Formula, Space group, System, Method, Remark, Calculated band gap [eV], measured
Ba2MnS3, "Pnma, orthorhombic", -, HSE06, not the ground state, 2.28, -
ZnV2O4, "I4_1/amd, tetragonal", "biaxial ε_∥ = +1%, (001) plane", PBEsol, -, 0.00, -
ZrPtSi3, "P2/m, monoclinic", constrained to the ZrNiSi3 lattice, HSE03, -, 0.00, -
Mg4CdHgS6, "P1, triclinic", -, HSE06, -, 3.16, -
BiAs7S12, Pm, -0.8% biaxial strain in the (010) plane, B3PW91, -, 2.03, -
CdSiO3, R-3, on the lattice of ZnSiO3, PBEsol, -, 3.56, "unstrained CdSiO3 (P21/c): band gap = 5.1 eV (powder, 10 K, synchrotron UV-VUV luminescence excitation edge)"
Ti4InSn, "P-6m2, hexagonal", -, PBEsol, -, 0.00, -
1T-titanium disulfide, "P-3m1, trigonal", +1% strain applied along the [0001] axis, sX-LDA, -, 0.41, "unstrained TiS2 (CdI2 type, P-3m1): band gap = 0.3 eV (single crystal)"
Ca2PbI6, "P-31m, trigonal", -, DD-r2SCANH, -, 4.93, -
antiperovskite Ca3SnO, "Pm-3m, cubic", "+1.5% uniaxial deformation along [111], cell otherwise fixed", HSE12s, doubtful, 0.42, -
Mg2ScWO6, R3, R3 order with 12% unlike pairs, PBEsol, -, 0.00, -
TeSe, P1, +0.5% uniaxial strain along [100], revPBE0, "doubtful: the step to a band edge, which was taken from another method's bands, may not hold here", 1.84, "unstrained Se0.5Te0.5 (alloy, P3121): optical gap = 0.75 eV (approximate, nominal composition, optical absorption)"
Ti2Rh2Co2ZnAl, "Pmmm, orthorhombic", -, HSE06, -, 0.00, -
Sc4Sb2PSe, "P4/mmm, tetragonal", constrained to the Sc4As2PSe lattice, HISS, -, 0.00, -
Ba2Zn2As2O, "I4/mmm, tetragonal", -, HSE06, -, 0.00, -
VNi3Se4, "P-42m, tetragonal", "biaxial ε_∥ = +1%, (001) plane", HSEsol, -, 0.00, -
Sc2SnGeSb2Te8, "Pm, monoclinic", -, HSE06, -, 0.66, -
MgIn2Te4, I422, at 4 GPa, LDA, -, 0.00, -
Mg2ZnHgSe4, "Cm, monoclinic", +1% strain applied along the [100] axis, DD-PBE0, -, 1.90, -
NaCd2InSe4, I-42m, on the lattice of AgCd2InSe4, HSE06, -, 2.06, -
MgB2GeO6, "R-3, rhombohedral", -, PBEsol, -, 4.43, -
AsP3, "R3m, rhombohedral", "biaxial ε_∥ = -1.5%, (0001) plane", HSE06+D3(BJ), -, 0.00, -
CaAl2ZrO6, "R32, rhombohedral", -, r2SCAN, -, 4.23, -
MgNa2SnS4, I-4, -, HSE06, doubtful: it relaxed to a cell whose proportions differ from the given one's by over 8%, 3.57, -
Al6N5As, R3, -, r2SCAN, -, 2.75, -
NaAgTa2N4, "P1, triclinic", at a pressure of 2 GPa, Hartree-Fock, -, 9.14, -
V2FePt9, "P4/mmm, tetragonal", -, HSE06, -, 0.00, -
Tl2MoBr5I, "I4mm, tetragonal", -, LDA, -, 0.00, -
Mg4ZnSSe4, "P1, triclinic", -2% strain applied along the [001] axis, DD-RSH-CAM, -, 4.08, -
K2FeF5, P4/mmm, -, PBEsol+DMFT, -, 5.21, -
Ta2CrMn, Fm-3m, -, r2SCAN+SOC, -, 0.00, -
Ta5V3N8, "Amm2, orthorhombic", -, HSE06, -, 0.00, -